DFT results

crystal  symmetry  case  expt.  functional  remark  highest zone-center phonon [cm-1]
Bi2O2Se  I4/mmm  -  -  MS2  without LO-TO splitting  445
Cu2AuAl  Fm-3m  at 2.5 GPa  -  PBE  without LO-TO splitting  232
trigonal Te  No. 152  -2% equibiaxial strain in (0001)  unstrained Te (P3221): highest zone-centre phonon 142 cm⁻¹ (Raman)  r2SCAN+D4  without LO-TO splitting  136
GaAs  -  (001) biaxial strain, ε∥ = -3%, ε⊥ = 0  unstrained GaAs (F-43m): highest zone-centre phonon 269.1 cm⁻¹ (polycrystal, 295 K, micro-Raman)  bond-order (force field)  without LO-TO splitting  328
SnO  Pmn21  -  -  rev-vdW-DF2  without LO-TO splitting  473
beta-GaN  -  -  highest zone-centre phonon 552 cm⁻¹  PBE  without LO-TO splitting  517
PbHgS2  No. 160  -  -  rev-vdW-DF2  without LO-TO splitting  297
GeSnSTe  No. 123  -  -  MACE-MPA-0 (machine-learned potential)  without LO-TO splitting  141
Ga2AlPAs2  No. 156  -1.5% equibiaxial strain in (11-20)  -  r2SCAN  without LO-TO splitting  430
ScGaMgO4  R3m  -  -  SevenNet-l3i5+D3(BJ) (machine-learned potential)  without LO-TO splitting  647
Nb4AsP3  C2  -  -  PET-OMat-S (machine-learned potential)  without LO-TO splitting  379
ScGaAlN3  No. 44  +1% equibiaxial strain in (001)  -  PBE  without LO-TO splitting  608